DFT results

[PBEsol] LiAlSi2O6 [#15]: theoretical density = 3.149 g/cc, average nearest-neighbour interatomic distance = 1.688 Å, a = 9.533 Å, unit-cell parameter b = 8.394 Å, cell parameter along the c axis = 5.235 Å, conventional unit-cell parameter β = 110.4 deg; vs experiment: density 3.18 g/cm³ (spodumene, single crystal), a = 5.22, b = 8.395, c = 9.099 Å (monoclinic pyroxene (alpha-spodumene), single crystal, 294 K, I2/a setting, single-crystal X-ray diffraction, on the paper's own axes)
[WC] Ba2LaTaO6 [#148], tin substitutional on tantalum, substituted fraction x = 1/4: net μ_spin per cell = 0.985 μ_B, maximum spin magnetic moment on a single atom = 0.096 μ_B
[AM05] PbSi3C3Sn [#6]: near-Fermi-level density of states (DOS, window half-width ≈ 0.4 eV) = 0.177 states/eV per atom
[r2SCAN] La2Y2Lu2O9 [#156], neutral copper interstitial, supercell size: 45 atoms: maximum spin magnetic moment on a single atom = 0.053 μ_B
[PBE] PdNi2 [Immm], (100) surface, 4.0 Å film: average nearest-neighbour interatomic distance = 2.435 Å, separation of the film's two opposite outermost atomic planes = 2.723 Å, shortest interatomic distance = 2.323 Å
[PBE] WMo2Si6 [#21]: formation energy per atom = -0.40 eV per atom
[PBE] (1 0 0) ordered Sn0.25Ge0.75 surface [#31], H-terminated 4.2 Å slab: calculated minimum direct energy gap = 2.708 eV
[PBEsol] Cd2ZnCuGe2O8 [Pm]: theoretical density = 6.815 g/cc, average nearest-neighbour interatomic distance = 1.979 Å, a = 5.597 Å, unit-cell parameter b = 2.936 Å, cell parameter along the c axis = 9.298 Å, conventional unit-cell parameter β = 90.21 deg
[r2SCAN] Hf2Ta3NbC6 [#6], oxygen substitutional on carbon (site 2 of 6), substituted fraction x = 1/12: a = 5.552 Å, unit-cell parameter b = 3.201 Å, cell parameter along the c axis = 7.804 Å, average distance from the impurity site to the 6 nearest atoms = 2.365 Å, volume change per atom = 0.097 %
[PBE] (11-20) BiSbTe surface [#156], 6.6 Å thick film (remark: doubtful: it includes the strain energy of another functional's geometry): surface energy σ = 0.32 J/m^2
[HSE06@PBE] (10-10) Mg2ZnO3 surface [#164], 5.1 Å thick film: E_vac − E_CBM = 3.47 eV
[PBEsol] (1 0 0) FeCoPt surface [#44], 3.9 Å thick film: net magnetization = 1.77 μB per atom